When Cs2TlAlCl6 [Fm-3m] (-1.5% biaxial strain in the (111) plane) is calculated with r²SCAN (remark: doubtful), the electron effective mass is 0.43 m_e.

When Ti5Cu6Al [Immm] (+0.8% biaxial strain in the (010) plane) is calculated with r²SCAN, the lattice constant a is 4.232 Å, the lattice constant b is 6.368 Å, the lattice constant c is 12.57 Å, the density is 6.348 g/cm³, the mean distance to the nearest neighbour is 2.562 Å and the shortest distance from Ti to its first shell of neighbours is 2.573 Å.

We ran LDA on cubic KTaO3 and found that its volume is 12.4 Å³/atom. Measurements on it find a volume of 12.69 Å³/atom (298 K, diffraction).

When YTi3N4 [#194] (on the lattice of YHf3N4) is calculated with r²SCAN, the mean distance to the nearest neighbour is 2.265 Å and the mean distance from the Ti site to its 6 nearest neighbours is 2.247 Å.

We ran r²SCAN on Sc2Cr2CSi2 [C2/m] (at 16 GPa) and found that its volume is 13.0 Å³/atom.

We ran PET-MAD-S 1.6+D3(BJ) (machine-learned potential) on Rb3KCu2As2 [Pm] and found that its volume is 29.3 Å³/atom.

When CoPt5 [#65] is calculated with N12, the volume is 14.5 Å³/atom.

When Ni6IrCo [#123] is calculated with r²SCAN (remark: doubtful: it includes the strain energy of another functional's geometry), the formation energy is 0.03 eV/atom.

When Al5N3As2 [#8] is calculated with MACE-MPA-0 (machine-learned potential), the shear modulus (Hill average) is 55.71 GPa, the Young's modulus (Hill average) is 146.2 GPa, the Poisson's ratio (Hill average) is 0.312, the Vickers hardness (empirical estimate) is 8.413 GPa, the longitudinal speed of sound in a polycrystal is 7.426 km/s and the transverse speed of sound in a polycrystal is 3.882 km/s.

When Na2BaSrB2O6 [C2/m] (C2/m order with 40% unlike pairs) is calculated with PBE0-1/3, the computed band gap is 7.10 eV.

When Cs2PuO2F4 [#12] is calculated with r²SCAN, the magnetic moment is 0.22 μB/atom.

When YRu3AlSn [#194] (+1.2% biaxial strain in the (0001) plane) is calculated with r2SCAN+D3(BJ)-ATM, the density of states within about 0.4 eV of the Fermi level is 1.021 states/eV per atom, the energy relative to the unstrained cell is 4.184 meV/atom and the mean in-plane stress, positive in tension is 3.047 GPa.

When Zr8Ir5RhFe2 [#8] is calculated with GGA-PBEsol, the density is 11.39 g/cm³, the mean distance to the nearest neighbour is 2.599 Å, the lattice constant a is 10.60 Å, the lattice constant b is 8.766 Å, the lattice constant c is 7.918 Å and the β of the conventional cell is 131.0 °.

When Mn2AlB2 MAB phase (+2% uniaxial strain along [001], other dimensions held) is calculated with GGA-PBEsol, the density of states within about 0.2 eV of the Fermi level is 0.562 states/eV per atom, the spin polarisation near the Fermi level is 44.70 %, the largest spin moment on one atom is 0.439 μB, the energy relative to the unstrained cell is 4.852 meV/atom and the uniaxial stress, positive in tension is 8.158 GPa. Measurements on unstrained Mn2AlB2 (Cmmm) find an ordered moment of 0.71 μB (for Mn, 1.6 K, neutron powder diffraction).

When GaB3NP3 [#6] is calculated with optB88-vdW, the computed band gap is 0.00 eV.

We ran r²SCAN on Co6Rh [C2/m] and found that its magnetic moment is 1.74 μB/atom.

We ran HSE12 on RhSn2 [Cmce] (+2% uniaxial strain along [100]) and found that its volume is 20.3 Å³/atom. Experiment gives unstrained RhSn2 (I4/mcm) a volume of 19.25 Å³/atom (diffraction).

When K2PtCl6 [#128] is calculated with HSE06@PBE, the computed band gap is 3.16 eV.

We ran mBEEF on Mn8Co10NiPd [#139] (at 7.5 GPa) and found that its density of states within about 0.4 eV of the Fermi level is 0.757 states/eV per atom, its spin polarisation near the Fermi level is 41.31 % and its largest spin moment on one atom is 2.993 μB.

We ran PET-MAD-S 1.6+D3(BJ) (machine-learned potential) on Ca2AuO2I [#166] and found that its volume is 21.1 Å³/atom.

When MgZn5S6 [#21] (-2% uniaxial strain along [001]) is calculated with HSE, the electron effective mass is 0.21 m_e.

We ran GGA-PBEsol on OsRhPtNi [Pmmm] (+3.6% biaxial strain in the (010) plane) and found that its density of states within about 0.2 eV of the Fermi level is 1.630 states/eV per atom, its mean Fermi velocity is 2.708 10⁵ m/s, its energy relative to the unstrained cell is 45.06 meV/atom and its mean in-plane stress, positive in tension is 13.84 GPa.

When Ta5In3 [#65] (on the lattice of Zr5In3) is calculated with HSE, the computed band gap is 0.00 eV.

When CaUO4 [R-3m] is calculated with HSE, the computed band gap is 3.85 eV.